DFT results

CsPb₄As₃ [P4/mmm] was studied in DFT (PBEsol), where its atomic volume equals 33.9 Å³ per atom.
Within DFT (PBEsol), Ga₂Al₅As₇ [C2] (C2 ordering, 48% unlike pairs) is found to have an atomic volume of 23.0 Å³ per atom.
Hf4CN3 [Pmmm] (+2.4% uniaxial strain along [001]) was studied in SevenNet-l3i5 (machine-learned potential), where its atomic volume equals 12.0 Å³ per atom.
ZrHf₄N₅ [I4/mmm] was studied in PET-OMat-S (machine-learned potential), where its bulk modulus equals 252 GPa.
Within GW (G0W0@PBE), HfSiO₄ [Cmmm] is found to have a calculated smallest valence-to-conduction band gap at the same k-point of 3.850 eV.
An atomically thin sheet of WS₂ (+1.5% equibiaxial in-plane strain) was studied in SCAN (remark: without LO-TO splitting), where its highest Γ-point phonon frequency equals 436 cm-1.
TiPdSi [F-43m] was studied in GW (G0W0@PBE), where its calculated Eg equals 1.03 eV.
Within DFT (PBEsol), Au₄InSb [F4̄3m] (4 GPa) is found to have an atomic volume of 19.6 Å³ per atom.
W3MoSe6Te2 [Pm] (-2.4% biaxial strain in the (001) plane) was studied in GLLB-SC, where its reciprocal of the direction-averaged inverse hole effective mass equals 0.616 m_0.
Within Stillinger-Weber (force field), CdZn₄Se₅ [I4̄m2] ((100) in-plane biaxial strain of -2%) is found to have an E_strain of 6.796 meV per atom and a mean in-plane normal stress in the tension-positive convention of -2.305 GPa.
GeO₂ [C2/c] was studied in PET-OMAD-S+D3(BJ) (machine-learned potential), where its atomic volume equals 14.7 Å³ per atom. In experiments on GeO2 (P42/mnm), the volume is 9.22 Å³/atom (diffraction).
Hg₃Co₃B₄O₁₂ [R3] was studied in PBE+U, where its magnetic moment per atom equals 0.14 μ_B/atom.